Task: estimate the HSE06 result for Zn3MgNa2K2P4 [Fmm2] (uniaxial strain ∥ [100]: +3%, transverse dimensions constant).
Answer: theoretical lowest direct band-gap energy E_dir 1.508 eV, E_strained − E_unstrained 5.224 meV atom⁻¹ and stress along the uniaxial loading direction (positive for tension) 2.434 GPa

Q: What does TPSSh give for Sr3GeO5 [P-43m] (at 10 GPa)?
A: The theoretical lowest direct band-gap energy E_dir is 3.675 eV.

Q: What does HSE06 give for BaCF [C2/m] (+2.4% biaxial strain in the (001) plane)?
A: The theoretical lowest direct band-gap energy E_dir is 4.682 eV.

Q: What does PBE0 give for Rb2Cs2OAt2 [I4/mmm]?
A: The theoretical lowest direct band-gap energy E_dir is 2.722 eV, the shear modulus (VRH average) is 4.26 GPa, the VRH Young's modulus is 11.12 GPa, the elastic stiffness coefficient c11 is 19.96 GPa, the elastic stiffness coefficient c12 is 6.74 GPa and the elastic stiffness coefficient c13 is 4.09 GPa.

Task: estimate the r2SCAN+D3(BJ)-ATM+SOC result for NaZnSH [R-3m].
Answer: theoretical lowest direct band-gap energy E_dir 3.408 eV

Task: estimate the DD-r2SCANH result for ordered AlP0.5As0.5 [P3m1] (ε_[0001] = +3%, uniaxial).
Answer: theoretical lowest direct band-gap energy E_dir 3.152 eV

Q: What does PBEsol give for Ca3STe2 [I4/mmm]?
A: The theoretical lowest direct band-gap energy E_dir is 1.527 eV.

Task: estimate the r2SCANh result for RbAgTe [P63/mmc].
Answer: theoretical lowest direct band-gap energy E_dir 1.339 eV

Q: What does HSE06 give for Al3PAsSb [P3m1] (+2.4% biaxial (11-20) strain at constant perpendicular cell length)?
A: The theoretical lowest direct band-gap energy E_dir is 1.062 eV.

Task: estimate the PBEsol result for PtSrTeO6 [P312] (-3% equibiaxial strain in (0001)).
Answer: theoretical lowest direct band-gap energy E_dir 2.713 eV

Q: What does PBEsol give for Al5BN6 [P31m] (+2% uniaxial strain along [0001])?
A: The theoretical lowest direct band-gap energy E_dir is 4.437 eV.

Q: What does GLLB-SC give for KIF2 [P63/mmc] (+3% biaxial (10-10) strain at constant perpendicular cell length)?
A: The theoretical lowest direct band-gap energy E_dir is 3.698 eV.

Experimentally, Al2GaN3 (alloy, P63mc) has a band gap of 4.87 eV (film, optical transmittance and reflectance).
Q: What does B3LYP give for Al2GaN3 [I-4m2] (ε_[100] = +2.4%, uniaxial)?
A: The theoretical lowest direct band-gap energy E_dir is 4.939 eV.

When MgSiN2 (Pna21) is measured, the smallest direct gap is 6.35 eV (film, optical transmittance).
Q: What does HSE06 give for magnesium silicon nitride [P3m1]?
A: The theoretical lowest direct band-gap energy E_dir is 2.968 eV.

Q: What does LDA give for LiNaK2Te2 [P-4m2]?
A: The theoretical lowest direct band-gap energy E_dir is 2.303 eV.

As measured, MgSiO3 (enstatite, Pbca) has a band gap of 8.8 eV (300 K, normal-incidence specular reflectance).
Q: What does PBEsol give for MgSiO3 [Pm-3m]?
A: The theoretical lowest direct band-gap energy E_dir is 3.995 eV.

Task: estimate the WC result for Al2BiLaO6 [Imm2] (ε_[100] = +3%, uniaxial).
Answer: theoretical lowest direct band-gap energy E_dir 3.585 eV

Q: What does HSE06 give for ordered Sn0.125Ge0.125Si0.75 [Pmm2]?
A: The theoretical lowest direct band-gap energy E_dir is 0.858 eV.

In the lab, Ba2BiTaO6 (R-3) shows a band gap of 3.2 eV (film, 40 nm, optical absorption).
Task: estimate the HSE06 result for Ba2BiTaO6 [R-3] (at 20 GPa).
Answer: theoretical lowest direct band-gap energy E_dir 3.181 eV

Q: What does DD-r2SCANH give for Sc2AlN3 [C2/c]?
A: The theoretical lowest direct band-gap energy E_dir is 2.872 eV.

Q: What does HSE06 give for ZnAgRhH6 [F-43m]?
A: The theoretical lowest direct band-gap energy E_dir is 3.280 eV.

Q: What does HSE06 give for K3Cs5S2Se2 [Cm] (ε_[100] = +1.2%, uniaxial)?
A: The theoretical lowest direct band-gap energy E_dir is 2.863 eV.

Q: What does HISS+SOC give for tritantalum pentanitride [Cmcm] (+1.5% equibiaxial strain in (010))?
A: The theoretical lowest direct band-gap energy E_dir is 3.006 eV.

Q: What does DD-RSH-CAM give for NaH2N [P-421m]?
A: The theoretical lowest direct band-gap energy E_dir is 6.120 eV.